Compound; Space group; Case; Method; Result; experiment
CaNi2GeSi; I4mm; -; DFT (r2SCAN); formation energy -0.61 eV atom⁻¹; -
triclinic cupric tungstate; -; element: Cu; PBEsol+U+V (U and V by linear response); maximum local magnetic moment (PBEsol+U+V) 0.76 Bohr magnetons; -
Ag₅Ga₃Mg₂; R3̄m; -; DFT-PBE; bulk modulus K 62 GPa; -
PdTe2I6; P-1; -; r2SCAN+rVV10; volume per atom 38.9 Å³/atom; -
ClGeI₃; R3m; -; r2SCAN+rVV10; magnetization M 0.00 Bohr magnetons per atom; -
K2CrCl6; Fm-3m; -; constrained RPA (on PBEsol's bands without spin); "partially screened Coulomb interaction U of the frontier d bands (cRPA) 3.5 eV; on-site exchange interaction J of the frontier d bands in the constrained random-phase approximation 0.38 eV; cRPA U/W ratio of the frontier d bands 9.36; ion-to-ion electron-transfer cost over the orbitals' spread due to hopping 6.45"; -
NbOsSi; Ima2; -; DFT-PBE; "crystallographic density Dx 11.49 g/cm^3; energy above the convex hull of competing phases 18 meV atom⁻¹; atomisation energy per atom 7.21 eV atom⁻¹; electronic density of states at the Fermi level N(EF) 0.55 per eV per atom"; -
CrO₆RuSr₂; P3̄m1; -; DFT (r2SCAN); volume per atom 12.1 Å³/atom; -
LaPd2Ga; Cmcm; -; DFT (r2SCAN); magnetization M 0.00 Bohr magnetons per atom; -
Cu₂GeK₂S₄; C222; -; hybrid DFT (HSE06); magnetization M 0.00 Bohr magnetons per atom; -
Fe2Mo3O8; P63mc; -; r2SCAN+U; "maximum local moment m_max 3.45 Bohr magnetons; μ0M 0.00 T; energy gain of the FM state over the most stable alternative spin configuration -8 meV per magnetic atom"; ordered moment 4.6 μB (for Fe, 4.2 K, neutron powder diffraction)
Cl₆FeLiTl₂; P4/mbm; transition: Néel; r2SCAN linear response; "mean-field Néel temperature T_N from linear-response theory 509 K; Curie-Weiss temperature from linear response -496 K; energy width of the spin-wave dispersion from a linear-response (LR) calculation 58 meV; magnon velocity vm calculated by the linear-response method 29.9 km/s"; -